DFT results

Crystal & Space group & Case & Theory & Remark & Result & experimental value \\
\hline
orthorhombic YTaN$_{2}$O & Pmc2$_{1}$ & under an applied pressure of 5 GPa & SOGGA & - & mean electron effective mass 0.93 electron masses & - \\
orthorhombic Ta$_{2}$Al$_{3}$ & Cmcm & - & r²SCAN & - & density of states within about 0.2 eV of the Fermi level 0.553 states/eV per atom & - \\
rock-salt InN & - & lattice parameters set to HfN values & r²SCAN & doubtful: two programs disagree under PBEsol & Poisson's ratio (Hill average) 0.283; longitudinal speed of sound in a polycrystal 7.184 km/s & - \\
TaSe5 & Cmcm & +1% biaxial strain in the (100) plane & r2SCAN+D3(BJ) & - & volume 25.1 Å³ per atom & - \\
cubic CsVI$_{6}$ & F$\bar{4}$3m & - & r²SCAN & - & density of states within about 0.2 eV of the Fermi level 1.281 states/eV per atom; largest spin moment on one atom 1.377 μB & - \\
BaCa2Cu2Ga2 & R-3m & - & optPBE-vdW & - & density of states within about 0.2 eV of the Fermi level 0.787 states/eV per atom & - \\
TaMo6Cr & Cmmm & - & SevenNet-0 (machine-learned potential) & without LO-TO splitting & highest zone-center phonon frequency 195 cm⁻¹ & - \\
orthorhombic BaCr$_{2}$O$_{5}$ & Pmmn & under uniaxial strain of +3% in the [001] direction & HISS & - & net magnetic moment 0.00 μB per atom & - \\
trigonal ordered Mg$_{0.5}$Cd$_{0.5}$S & P3m1 & under biaxial strain of +1% in the (10$\bar{1}$0) plane & MS1 & - & volume 24.5 Å³ per atom & - \\
Sn2SeTe & - & sheet & vdW-DF3-opt2 & - & ionization potential 4.34 eV & - \\
SnS$_{2}$ & - & ultrathin sheet, strained +1.2% along both in-plane axes & HSE06@PBE & - & electron affinity 5.00 eV & - \\
hexagonal MnGe & P6/mmm & ferromagnetic configuration & LDA+SOC & - & net magnetic moment 0.86 μB per atom & MnGe (cubic B20 (FeSi type), P213): saturation moment per atom = 1 μB (ceramic, high-field magnetisation) \\
monoclinic TiSn$_{2}$PtS$_{8}$ & Cm & - & LDA & - & theoretical band gap 0.00 eV & - \\
Y8Se3 & R-3m & - & GGA-PBEsol & - & density of states within about 0.4 eV of the Fermi level 1.063 states/eV per atom & - \\
monoclinic SrCaMg$_{4}$O$_{6}$ & C2/m & under biaxial strain of +1.5% in the (001) plane & HSE & - & theoretical band gap 4.84 eV & - \\
monoclinic C$_{4}$H$_{14}$Cl$_{2}$CoN$_{2}$O$_{6}$ & P2$_{1}$/c & - & PET-OMat-S (machine-learned potential) & - & lowest optical phonon at the zone centre (negative if imaginary) 49.69 cm⁻¹ & - \\